Simulation summary

Within HSE06@PBE, Zn3CdF8 (space group Pm-3m) is found to have a theoretical smallest direct gap of 5.241 eV. When unstrained ScPb2NbO6 (alloy, Pm-3m) is measured, the band gap is 3.2 eV (optical absorption edge). ScPb2NbO6 (space group Amm2) (-1.5% biaxial strain in the (001) plane, other dimensions held) was studied in HSEsol, where its theoretical smallest direct gap equals 3.721 eV. tetragonal SrAl2HfO6 (space group P4/mmm) (2 GPa) was studied in HSE06, where its theoretical smallest direct gap equals 4.353 eV. Measurements on Al0.75Ga0.25N (alloy, wurtzite, P63mc) find a band gap of 5.25 eV (film, 300 K, deep-UV photoluminescence). tetragonal GaAl3N4 (space group P-4m2) (-1.2% biaxial strain parallel to (110)) was studied in HSE06@PBE, where its theoretical smallest direct gap equals 4.587 eV. Within HSE06, trigonal TiSSe (space group P3m1) (lattice fixed to that of HfSSe) is found to have a theoretical smallest direct gap of 0.956 eV. trigonal In3GaS4 (space group P3m1) was studied in PBE0@PBE, where its theoretical smallest direct gap equals 2.289 eV. In the lab, unstrained Ta2O5 (Amm2) shows a band gap of 4.0 eV (powder, diffuse reflectance). Ta2O5 (space group Pbam) (-2% biaxial strain in the (001) plane) was studied in LAK, where its theoretical smallest direct gap equals 3.662 eV. Within GW (G0W0@PBE), tetragonal KMgSb (space group P4/nmm) (-4.5% biaxial strain parallel to (110)) is found to have a theoretical smallest direct gap of 2.075 eV. hexagonal SnSiO4 (space group P63mc) (lattice fixed to that of SiGeO4) was studied in PBE0@PBE, where its theoretical smallest direct gap equals 6.916 eV. trigonal GaAlAs2 (space group P3m1) was studied in r2SCAN, where its theoretical smallest direct gap equals 1.422 eV. GaLu3O6 (space group R3) was studied in PBE0, where its theoretical smallest direct gap equals 6.535 eV. Within r2SCAN, orthorhombic GaB3N2As2 (space group Pmm2) (lattice fixed to that of GaB3N2P2) is found to have a theoretical smallest direct gap of 1.165 eV.